First-principles data

| crystal | symmetry | system | theory | remark | result | expt. |
|---|---|---|---|---|---|---|
| Ba2ScTaO6 | Pmm2 | -3% biaxial strain in the (010) plane, other dimensions held | B3LYP | - | calculated electronic band gap 2.68 eV | unstrained Ba2ScTaO6 (Fm-3m): band gap = 4.66 eV (powder, diffuse reflectance) |
| rhombohedral Co2Ni2Al3 | No. 166 | - | MEAM (force field) | without LO-TO splitting | highest Γ-point phonon frequency 379 cm-1 | - |
| trigonal ordered In0.25Ga0.75Te0.25Se0.75 | No. 156 | pressure: 3 GPa | MACE-MPA-0+D3(BJ) (machine-learned potential) | without LO-TO splitting | highest Γ-point phonon frequency 297 cm-1 | - |
| cubic WV2 | No. 227 | - | GGA-PBE | - | atomic volume 14.3 Å³ per atom | - |
| cubic plumbous fluoride | - | +2.4% biaxial strain parallel to (001) | vdW-DF | - | atomic volume 19.2 Å³ per atom | unstrained PbF2 (Fm-3m): volume = 17.46 Å³/atom (diffraction) |
| monoclinic magnesium metasilicate | No. 12 | - | GGA-PBEsol | - | shortest center-to-vertex distance in the Mg coordination polyhedron 1.980 Å; first-shell Mg bond distance (max.) 2.221 Å | - |
| trigonal ordered Sn0.25Ge0.25Si0.5O2 | No. 143 | - | GGA-PBEsol | - | lattice constant a 5.235 Å; c lattice constant 9.208 Å; crystal density 2.853 g/cc; ⟨d_NN⟩ 1.682 Å | - |
| cubic Na2KCrF6 | No. 225 | - | GGA-PBEsol | - | atomic volume 16.0 Å³ per atom | - |
| cubic Ni2WSn | No. 225 | - | GGA-PBEsol | - | calculated electronic band gap 0.00 eV | - |
| cubic Cs2MoLiF6 | No. 225 | - | GGA-PBE | - | magnetic moment per atom 0.30 μB/atom | - |
| cubic AuCu2 | No. 225 | - | LDA | - | near-Fermi-level density of states (DOS, window half-width ≈ 0.2 eV) 0.284 states/eV per atom; mean Fermi velocity ⟨v_F⟩ 8.763 10⁵ m/s | - |
| Na2Mg2CTe | Pmm2 | - | PET-OMat-S (machine-learned potential) | without LO-TO splitting | highest Γ-point phonon frequency 582 cm-1 | - |
| orthorhombic Ca5Mn17Sn8 | No. 38 | - | GGA-PBE | - | lattice constant a 4.311 Å; b-axis length 27.79 Å; c lattice constant 9.774 Å | - |
| cubic mercury(II) sulfate | No. 216 | pressure: 4 GPa | GGA-PBE | - | hole effective mass (harmonic mean over directions) 5.234 m_0 | - |
| monoclinic InBN2 | No. 8 | +2% [010] uniaxial strain | r²SCAN | - | calculated smallest valence-to-conduction band gap at the same k-point 0.673 eV | - |
| rhombohedral Rb2CrMo3O12 | No. 166 | - | PBE+U | - | magnetic moment per atom 0.11 μB/atom | - |
| orthorhombic ordered Na0.5Li0.5MnS2 | No. 25 | +1% biaxial strain parallel to (001) | AM05 | not the ground state | magnetic moment per atom 1.00 μB/atom | - |
| rhombohedral InAlS3 | No. 155 | - | HSE06@PBE | - | calculated electronic band gap 2.22 eV | - |
| monoclinic BiMn2SbO6 | No. 8 | - | PET-OMat-S (machine-learned potential) | - | Hill shear modulus 35.85 GPa; Young's modulus (Voigt–Reuss–Hill average) 93.01 GPa | - |
| caesium silver indium chloride double perovskite | - | - | PBE+D3(BJ) | - | calculated smallest valence-to-conduction band gap at the same k-point 0.981 eV | - |
| WMoS2Se2 | P-6m2 | - | GGA-PBEsol | - | electron band mass 0.61 m_0 | - |
| trigonal Ta2NbMoCo8 | No. 156 | +1.6% biaxial strain parallel to (0001) | GGA-PBE | - | lattice constant a 4.825 Å; c lattice constant 7.609 Å; crystal density 11.07 g/cc; ⟨d_NN⟩ 2.486 Å; shortest center-to-vertex distance in the Nb coordination polyhedron 2.758 Å; first-shell Nb bond distance (max.) 2.984 Å | - |
| orthorhombic Mg3PAs | No. 25 | - | PBE+D3 | - | electron band mass 0.16 m_0 | - |
| rhombohedral FeAu2Ni4 | No. 166 | - | GGA-PBE | - | crystal density 12.09 g/cc; ⟨d_NN⟩ 2.565 Å; lattice constant a 2.704 Å; c lattice constant 44.53 Å; average distance from the Au site to its 12 nearest neighbors 2.733 Å | - |
| In4SeS3 | P3m1 | - | LDA | - | calculated electronic band gap 0.61 eV | - |
| WS2 | P63/mmc | -2% biaxial strain in the (0001) plane | PBE0 | - | calculated electronic band gap 2.14 eV | WS2 (layered van der Waals crystal, P63/mmc): band gap = 1.4 eV (300 K, ionic liquid-gated ambipolar transistor transfer curves) |
| hexagonal vanadium(III) nitride | No. 187 | lattice fixed to that of TaN | r²SCAN | doubtful | near-Fermi-level density of states (DOS, window half-width ≈ 0.2 eV) 0.147 states/eV per atom | - |
| 1T-stannic selenide | No. 164 | -1% [1-100] uniaxial strain | PBE+D3 | - | strain energy E_s 0.786 meV atom⁻¹; uniaxial stress (+ tensile, − compressive) -0.895 GPa | - |
| α-lithium aluminium oxide | No. 166 | +0.75% biaxial strain parallel to (0001) | PBE+D4 | - | electron band mass 0.51 m_0 | - |
| SnHfO4 | Cmmm | - | HSE | - | calculated electronic band gap 4.10 eV | - |
| orthorhombic Li2ZnFeF7 | No. 46 | - | r²SCAN | - | magnetic moment per atom 0.00 μB/atom | - |
| WSTe | - | nanosheet | HSE06+D3(BJ) | doubtful | CBM depth below vacuum 3.76 eV | - |